DFT results

Calculations on InGa2As2Sb (Imm2) with r²SCAN (remark: without LO-TO splitting) yield a maximum zone-center phonon frequency (no LO-TO splitting) of 257 cm^-1.

Calculations on rhombohedral Ba3AsPO8 (R3m) (+1.5% uniaxial deformation along [0001]) with PET-OMat-S (machine-learned potential) yield a strain energy of 1.116 meV atom⁻¹ and a tension-positive uniaxial stress of 1.457 GPa.

Calculations on monoclinic HZO (P21/c) with SevenNet-l3i5+D3(BJ) (machine-learned potential) yield an E_f of -3.46 eV/atom.

With PBEsol, we obtain for α-germanium telluride (R3m) (-0.8% biaxial strain parallel to (0001)) a computed minimum vertical band gap of 0.490 eV.

Calculations on Sr2ZrTiO6 (I4/m) (-1% uniaxial strain along [001]) with r²SCAN yield a min. optical phonon freq. at Γ (imag. as negative) of -60.14 cm^-1, an average ε∞ of 4.833, a direction-averaged n(0) of 2.198 and a double refraction (ne − no) of 0.022.

With PBEsol, we obtain for orthorhombic BaSrZr2O6 (Amm2) (+2% (001) biaxial strain, out-of-plane dimension fixed) a strain energy of 12.47 meV atom⁻¹ and an average in-plane normal stress (+ tensile, − compressive) of 6.937 GPa.

With PBEsol, we obtain for ErSc (P-6m2) a computed band gap of 0.00 eV.

With HSE06@PBE, we obtain for monoclinic Sn2S3Se (Cm) (+2.4% biaxial strain parallel to (100)) a computed minimum vertical band gap of 1.537 eV.

With r²SCAN, we obtain for monoclinic Ti3VO8 (Cm) a shortest V–neighbor distance in the first coordination shell of 1.670 Å and a maximum distance from V to its first-shell neighbors of 1.670 Å.

With PBE, we obtain for orthorhombic SnGeHf2O8 (Cmm2) a hole conductivity effective mass (directional harmonic mean) of 1.897 m_e.

Calculations on tetragonal La2WO6 (I-42m) (-2% biaxial strain parallel to (001)) with PBE yield a computed band gap of 4.00 eV.

With LDA, we obtain for hexagonal WMoS4 (P-6m2) (-2% biaxial strain parallel to (0001)) a strain energy of 13.91 meV atom⁻¹ and an average in-plane normal stress (+ tensile, − compressive) of -6.847 GPa.

With MACE-MPA-0 (machine-learned potential), we obtain for Sn2GeSiO8 (I-4) a bulk modulus B0 of 191 GPa.

Calculations on CdZnS2 (R3m) with MACE-MPA-0+D3(BJ) (machine-learned potential) yield a cell volume per atom of 22.2 Å3/atom.

With PBEsol+D3(BJ), we obtain for B1 lithium hydride (-0.8% uniaxial deformation along [111]) a strain energy of 0.175 meV atom⁻¹ and a tension-positive uniaxial stress of -0.894 GPa.

With r²SCAN, we obtain for CsLiTa2O6 (Fm-3m) a computed band gap of 2.54 eV.

With r²SCAN, we obtain for tetragonal bismuth (P4/nmm) (remark: doubtful) an average DOS within approximately ±0.4 eV of the Fermi level of 0.563 states/eV per atom.

With LDA+U, we obtain for tetragonal BaFe2SnO6 (P4/mmm) (P = 1.5 GPa) an average DOS within approximately ±0.2 eV of the Fermi level of 0.287 states/eV per atom, a spin polarisation in the vicinity of the Fermi level of 61.54 % and a maximum site-projected spin moment of 3.776 μB.

With PBE, we obtain for tetragonal HfZr2SiO8 (P-4m2) a mass per unit volume of 6.527 g/cm³, an average nearest-neighbor distance of 1.989 Å, a unit cell dimension a of 3.499 Å, a cell length c of 10.74 Å and a mean Si-site bond distance (CN = 4) of 1.915 Å.

Calculations on TaVO5 (Pm) with PBEsol yield a cell volume per atom of 12.4 Å3/atom. Experimentally, TaVO5 (Pnma) has a volume of 16.19 Å³/atom (diffraction).

Calculations on orthorhombic ZnSn3O4 (Pmm2) with MACE-MPA-0 (machine-learned potential) (remark: doubtful: it includes the strain energy of another functional's geometry) yield an E_f of -1.31 eV/atom.

Calculations on orthorhombic SiGe (Pmma) (-1% biaxial strain parallel to (010)) with AM05 yield a min. optical phonon freq. at Γ (imag. as negative) of 92.85 cm^-1.

Calculations on orthorhombic Ge2N2O (Cmc21) with PBEsol yield a min. optical phonon freq. at Γ (imag. as negative) of 136.3 cm^-1.

With GW (G₀W₀@PBEsol), we obtain for tetragonal YBiV2O8 (I-4m2) a computed band gap of 4.44 eV. Measurements on Bi0.5Y0.5VO4 (alloy, I41/amd) find a band gap of 2.7 eV (diffuse reflectance onset).